Simulation summary

Formula	Symmetry	Case	Theory	Remark	Result	observed
BaPd2CSe	P4mm	-1% biaxial strain in the (100) plane	DFT-LDA	-	density of states within about 0.2 eV of the Fermi energy 0.349 states/eV per atom	-
Ru2CoNiAl4	Cmmm	-3% biaxial strain in the (001) plane, other dimensions held	SCAN	-	density of states within about 0.2 eV of the Fermi energy 0.419 states/eV per atom	-
NbTiSi4	F222, #22	biaxial ε_∥ = -2.25%, (001) plane	DFT (PBE)	-	density of states within about 0.2 eV of the Fermi energy 0.267 states/eV per atom	-
Ti2HfN2O	I4mm, #107	biaxial ε_∥ = -4.5%, (001) plane	DFT (PBEsol)	-	density of states within about 0.2 eV of the Fermi energy 0.343 states/eV per atom	-
Ge3C	P63mc	+1.5% biaxial strain in the (0001) plane	GFN1-xTB (tight binding)	-	density of states within about 0.2 eV of the Fermi energy 0.125 states/eV per atom; elastic strain energy 4.387 meV/atom; half-trace of the in-plane stress tensor (compression negative) 2.435 GPa	-
Hf3MoN4	R-3m, #166	at 1.5 GPa	DFT (PBE)	-	density of states within about 0.2 eV of the Fermi energy 0.404 states/eV per atom	-
VHf2	P-3m1, #164	biaxial ε_∥ = +1%, (0001) plane	DFT (PBE)	-	density of states within about 0.2 eV of the Fermi energy 1.031 states/eV per atom; elastic strain energy 2.127 meV/atom; half-trace of the in-plane stress tensor (compression negative) 1.858 GPa	-
TaW4Nb3	Cmmm	+4.5% shear strain between [001] and [010]	WC	-	density of states within about 0.2 eV of the Fermi energy 0.685 states/eV per atom	-
VTaC	P3m1, #156	-	revTPSS	-	density of states within about 0.2 eV of the Fermi energy 0.356 states/eV per atom; mean Fermi velocity ⟨v_F⟩ 2.703 10⁵ m/s	-
Co2HfSi2	I4/mmm	-	DFT (PBE)	-	density of states within about 0.2 eV of the Fermi energy 0.527 states/eV per atom	-
TaHf4C5	I4/mmm, #139	-	DFT (PBE)	-	density of states within about 0.2 eV of the Fermi energy 0.176 states/eV per atom	-
AuLi	R-3m, #166	-	DFT (PBE)	-	density of states within about 0.2 eV of the Fermi energy 0.300 states/eV per atom; mean Fermi velocity ⟨v_F⟩ 9.907 10⁵ m/s; ΔE relative to P2/m 67.01 meV/atom	-
B2 AlNi	-	-	DFT (PBE)	-	density of states within about 0.2 eV of the Fermi energy 0.424 states/eV per atom; mean Fermi velocity ⟨v_F⟩ 7.240 10⁵ m/s; isotropic shear modulus μ (Hill approximation) 71.89 GPa; isotropic Young's modulus in the Voigt–Reuss–Hill (VRH) scheme 187.6 GPa; elastic modulus C11 205.4 GPa; elastic modulus C12 137.2 GPa	shear modulus 70 GPa (single crystal, aggregate average of measured single-crystal constants), Young's modulus 188 GPa (B2, polycrystal, 298 K, stoichiometric), C11 212 GPa, C12 143 GPa (B2, single crystal, 298 K)
NiLiO2	C2/m, #12	biaxial ε_∥ = +4.5%, (100) plane	r2SCAN meta-GGA	-	density of states within about 0.2 eV of the Fermi energy 0.500 states/eV per atom; mean Fermi velocity ⟨v_F⟩ 1.836 10⁵ m/s; spin polarization around the Fermi energy 100 %; maximum local spin moment 0.945 μB	-
Bi3Ga2In	P3m1, #156	-	PBEsol+D3	-	density of states within about 0.2 eV of the Fermi energy 0.112 states/eV per atom	-
SrPd2As2	I4/mmm	-	RPBE	-	density of states within about 0.2 eV of the Fermi energy 0.424 states/eV per atom	-
L12 PtFe3	Pm-3m, #221	biaxial ε_∥ = +2.4%, (001) plane	WC	-	density of states within about 0.2 eV of the Fermi energy 1.055 states/eV per atom; mean Fermi velocity ⟨v_F⟩ 3.226 10⁵ m/s; spin polarization around the Fermi energy -56.60 %; maximum local spin moment 2.761 μB	unstrained PtFe3 (ordered fcc, Pm-3m): ordered moment 2.7 μB (for Fe)
In2TeP	Imma, #74	at 6 GPa	r²SCAN+D3(BJ)	-	density of states within about 0.2 eV of the Fermi energy 0.169 states/eV per atom	-
Na2Ni2CS	P4mm	-	r2SCAN meta-GGA	-	density of states within about 0.2 eV of the Fermi energy 0.415 states/eV per atom	-
SnPbMg2Li4	R-3m, #166	uniaxial [0001] strain of +1.5%	DFT (PBE)	-	density of states within about 0.2 eV of the Fermi energy 0.235 states/eV per atom; elastic strain energy 1.027 meV/atom; uniaxial normal stress (compression negative) 1.255 GPa	-
Au2In	I4/mmm	on the lattice of Au2Al	rev-vdW-DF2	-	density of states within about 0.2 eV of the Fermi energy 0.238 states/eV per atom; mean Fermi velocity ⟨v_F⟩ 12.30 10⁵ m/s	-
cubic Ni4N	-	-	WC	-	density of states within about 0.2 eV of the Fermi energy 1.594 states/eV per atom; spin polarization around the Fermi energy -51.11 %; maximum local spin moment 0.670 μB	-
NiPtSi	F-43m, #216	-	AM05	-	density of states within about 0.2 eV of the Fermi energy 0.601 states/eV per atom; mean Fermi velocity ⟨v_F⟩ 6.709 10⁵ m/s	-
Pb2CoN2	I4/mmm	-	RPBE	not the ground state	density of states within about 0.2 eV of the Fermi energy 0.606 states/eV per atom; spin polarization around the Fermi energy -27.81 %; maximum local spin moment 1.709 μB	-